First-principles data

Calculations on the (11-20) surface of InGa2BAs4 (R3m) (3.9 Å film) with r2SCAN yield a surface energy γ of 0.4 J/m^2. With vdW-DF2, we obtain for Hf substituting for Nb in NbAu2 (I4/mmm) (1 in 9) (remark: doubtful: it includes the strain energy of another functional's geometry) a substitution energy E_sub of -1.2 eV. With HSE06, we obtain for the W_Hf defect in hafnium zirconium titanium nitride (Hf2ZrTiN4) (#166) (substituted fraction x = 1/8) a substitution energy E_sub of 3.7 eV. With r2SCAN, we obtain for intermetallic NbW3Pt2Al6 (#160) a mean atomic volume of 15 Å³/atom. With PBEsol, we obtain for the V_Se (q = 0) defect (3-fold site) in indium selenide (In2Se5) (#87) (supercell size: 28 atoms, chemical potential limit: In-rich) a formation energy E_f of 0.7 eV. Calculations on SnAg2BeTeS3 (#1) with HSE06 yield an excess enthalpy over a mechanical mixture of I-4 BeAg2SnS4 and I-4 BeAg2SnTe4 of 22.24 meV atom⁻¹. With r2SCAN, we obtain for the (11-20) surface of InSnSb (R3m) (8.5 Å film) a density of states N(E) averaged over approximately EF ± 0.2 eV of 0.237 states/eV per atom. Calculations on the V_As (q = 0) defect in In3AgAs2Se2 (#115) (relative to the pure elements, supercell of 32 atoms) with HSE06 yield a formation energy E_f of 3.0 eV. With PBEsol, we obtain for thallium zinc chloride (TlZnCl3) (#12) a bulk modulus of 14 GPa. With r2SCAN, we obtain for a thin (100)-oriented layer of calcium iron nickel arsenide (CaFeNiAs2) (thickness ≈ 8 Å, P substituted for the outermost As) (remark: doubtful) a work function Φ of 4.2 eV. With PBEsol, we obtain for the (1 1 0) surface of calcium niobium oxide (CaNbO4) (#2) (film 11.2 angstroms in thickness) an electron affinity of 3.0 eV. With PET-OMAD-S (machine-learned potential), we obtain for the V_Sr (q = 0) defect in intermetallic Sr4PtAg (#123) (relative to the pure elements, supercell of 24 atoms) a formation energy E_f of 0.9 eV. With PBEsol, we obtain for O substituting for F (4-fold site) in Tl5F3Br2 (C2/m) (1 in 9) an a-axis lattice constant of 14.95 Å, a lattice constant b of 4.245 Å, a cell length c of 9.507 Å, an average nearest-neighbor distance at the 4-coordinate dopant site of 2.374 Å and a relative change in volume per atom of -3.821 %. Calculations on CuSiO3 (#51) with r²SCAN+D3(BJ) (remark: not the ground state) yield a lattice constant b of 2.829 Å and a cell length c of 4.623 Å. Experiment gives it a = 8.774, b = 2.833, c = 4.636 Å (orthorhombic, CuGeO3 type, powder, standard setting, X-ray diffraction, on the paper's own axes). Calculations on the (010) surface of Sc3Hf2NbN6 (C2/m) (4.7 Å film) with r2SCAN yield a density of states N(E) averaged over approximately EF ± 0.2 eV of 0.554 states/eV per atom. Calculations on the (1 0 0) surface of barium magnesium platinum germanide (BaMgPtGe2) (#119) (film 4.4 angstroms in thickness) with HSE03 yield a work function Φ of 2.7 eV. Calculations on HfZr5GaSb2 (Amm2) with r2SCAN yield a formation enthalpy of -0.7 eV atom⁻¹. With r2SCAN, we obtain for the C_As defect (site 2 of 2) in In4PAs2Sb (#82) (substituted fraction x = 1/8) an a-axis lattice constant of 6.075 Å, a cell length c of 12.29 Å, an average nearest-neighbor distance at the 4-coordinate dopant site of 2.250 Å and a relative change in volume per atom of -3.353 %. Calculations on the V_Pd (q = 0) defect in intermetallic MgZrPd2 (#123) (cell size N_atoms = 32) with r²SCAN-L yield a density of states N(E) averaged over approximately EF ± 0.4 eV of 0.762 states/eV per atom. With SevenNet-l3i5 (machine-learned potential), we obtain for Pd4Ag2Hg (Immm) a modulus of rigidity (Hill average) of 35.06 GPa, a Young's modulus (Voigt–Reuss–Hill average) of 96.32 GPa, a maximum phonon frequency at Γ (simulation cell) of 171.3 cm⁻¹, an excess enthalpy over a mechanical mixture of Immm Pd4Ag3 and Immm Pd4Hg3 of -7.374 meV atom⁻¹, a Poisson's ratio (Voigt–Reuss–Hill average) of 0.374 and a speed of sound (longitudinal, polycrystalline) of 3.840 km s⁻¹. Calculations on a (100) film of Sc3PdO (about 9 Å thick (on the ordered crystal's own axes), with In for the outermost Sc) with r2SCAN yield a work function Φ of 4.0 eV. With r²SCAN+D3(BJ), we obtain for the Sn_Ti defect in zirconium titanium telluride (ZrTiTe4) (#10) (substituted fraction x = 1/4) a density of states N(E) averaged over approximately EF ± 0.4 eV of 0.345 states/eV per atom. Calculations on a freestanding sheet of CoO8Cl2 (#148) (1-layer) with mBEEF yield a magnetization M of 0.3 μB/atom. With HSE06, we obtain for the (1 0 0) surface of intermetallic La3IrAu (#63) (film 8.3 angstroms in thickness) a work function Φ of 2.7 eV. With r2SCAN, we obtain for the (11-20) surface of CoO (P63mc) (8.6 Å film) (remark: not the ground state) a magnetization M of 1.5 μB/atom. With HSE06, we obtain for intermetallic Ca2PtPd3Ga4 (#21) a density of states N(E) averaged over approximately EF ± 0.4 eV of 0.369 states/eV per atom. With PET-OMat-S (machine-learned potential), we obtain for the v_V (q = 0) defect in intermetallic VPt6Pd (#123) (relative to the pure elements, supercell of 32 atoms) a formation energy E_f of 2.6 eV. Calculations on a freestanding sheet of platinum palladium selenide (Pt2PdSe6) (#162) (layer count 2) with r²SCAN+D3(BJ) yield a cleavage energy of 0.5 J/m^2. Calculations on a neutral Au vacancy in Rb2CuAuCl6 (I4/mmm) (40-atom cell) with r2SCAN (remark: doubtful) yield a computed energy separation between the highest filled and lowest empty states of 0.000 eV. Calculations on Al6PAs2Sb3 (#8) with MACE-MPA-0 (machine-learned potential) yield a mean atomic volume of 26 Å³/atom. With PBEsol, we obtain for Al3InN2P2 (#156) a bulk modulus of 106 GPa. Calculations on intermetallic Ti2TaRu3 (#65) with LDA yield a density of states N(E) averaged over approximately EF ± 0.2 eV of 0.695 states/eV per atom.